We ran PBEsol on cubic Hf2CrMn [#225] (-3% uniaxial strain along [111]) and found that its volume is 15.7 Å³/atom.
We ran LDA on orthorhombic Ru3Zn [#44] and found that its volume is 13.2 Å³/atom.
We ran r2SCAN on cubic Cu6TiWSe8 [#216] and found that its volume is 21.8 Å³/atom.
When tetragonal RbO4Cl [#137] is calculated with PBEsol, the volume is 17.4 Å³/atom. In experiments on RbO4Cl (Pnma), the volume is 16.82 Å³/atom (diffraction).
When tetragonal HfAg [#129] is calculated with CHGNet 0.3.0 (machine-learned potential), the volume is 19.8 Å³/atom.
When tetragonal In3AlAs2Sb2 [#115] is calculated with HSE06, the volume is 29.9 Å³/atom.
When tetragonal Ca3In2O6 [#139] (at 6 GPa) is calculated with LDA, the volume is 13.2 Å³/atom.
When InGa2Al3As6 [P3m1] is calculated with MS-B86bl, the volume is 24.3 Å³/atom.